DFT results

[r2SCAN meta-GGA] ordered Ta0.25Nb0.75Ni2 in P3m1, No. 156, +1% biaxial strain in the (10-10) plane: atomic volume = 13 Å³/atom
[rev-vdW-DF2] BN in Fmm2: atomic volume = 9 Å³/atom; vs observed: BN (F-43m): volume 5.91 Å³/atom (diffraction)
[GGA-PBEsol] In3AlP2Sb2 in P3m1, No. 156: atomic volume = 28 Å³/atom
[GGA-PBEsol] Cr7Ga in I4/mmm, No. 139 (remark: doubtful): atomic volume = 12 Å³/atom
[GGA-PBEsol] brookite TiO2 in Pbca, No. 61: atomic volume = 11 Å³/atom; vs observed: volume 10.72 Å³/atom (diffraction)
[r2SCAN meta-GGA] Ga4In3P5As2 in R3m, No. 160, +3% biaxial strain in the (0001) plane: atomic volume = 24 Å³/atom
[PET-MAD-S 1.6+D3(BJ) (machine-learned potential)] GeCl4 in C2/c, No. 15: atomic volume = 29 Å³/atom; vs observed: GeCl4 (P21/c): volume 29.76 Å³/atom (193 K, diffraction)
[PET-MAD-S 1.6 (machine-learned potential)] RbLiH2Br2Cl2 in C2, C2 order with 22% unlike pairs: atomic volume = 25 Å³/atom
[GGA-PBEsol] BaLaNiSbO6 in Cm, No. 8, at 4 GPa: atomic volume = 13 Å³/atom
[BLYP] Cd4Zn4Se7Te in P3m1, No. 156: atomic volume = 28 Å³/atom
[GGA-PBEsol] CaBi2HfO6 in P-6m2: atomic volume = 15 Å³/atom
[MACE-MPA-0 (machine-learned potential)] RuCo2NiRhAl5 in Amm2: atomic volume = 13 Å³/atom